According to DFT (PBEsol), LiRu in No. 187 has a mean atomic volume of 13.1 Å³/atom.
At the hybrid DFT (HSE06) level, TiCu₂ in No. 63 shows a mean atomic volume of 13.3 Å³/atom.
At the SevenNet-l3i5+D3(BJ) (machine-learned potential) level, Sb₃AsO₄F₄ in No. 1 (remark: doubtful: it relaxed to a cell whose proportions differ from the given one's by over 8%) shows a mean atomic volume of 16.9 Å³/atom.
At the DFT (LDA) level, In₄NAs₃ in No. 156 (under 6 GPa pressure) shows a mean atomic volume of 22.5 Å³/atom.
According to DFT (LDA), ordered AlGe₀.₅Si₀.₅ in No. 8 has a mean atomic volume of 17.0 Å³/atom.
At the DFT (r2SCAN) level, CaZn₂Al₂ in No. 69 shows a mean atomic volume of 19.0 Å³/atom.
According to PET-OMat-S+D3(BJ) (machine-learned potential), wurtzite magnesium selenide in No. 186 (ε_[11̄00] = +1.5%, uniaxial) has a mean atomic volume of 26.0 Å³/atom.
At the hybrid DFT (HSE06) level, MgSnN₂ (magnesium tin nitride) in No. 141 shows a mean atomic volume of 11.1 Å³/atom.
At the MACE-MPA-0 (machine-learned potential) level, AlB2-type VB2 in P6/mmm (-1.5% uniaxial strain along [0001]) shows a mean atomic volume of 7.8 Å³/atom. In the lab, unstrained VB2 (P6/mmm) shows a volume of 7.93 Å³/atom (295 K, diffraction).
At the r2SCAN+D3(BJ) level, NbAu₅ in No. 65 (ε_[001] = -1.6%, uniaxial) shows a mean atomic volume of 17.3 Å³/atom.
According to DFT (PBEsol), NaNiCl₃ in No. 148 has a mean atomic volume of 20.5 Å³/atom.
At the WC level, SnSi₅ in No. 119 shows a mean atomic volume of 22.4 Å³/atom.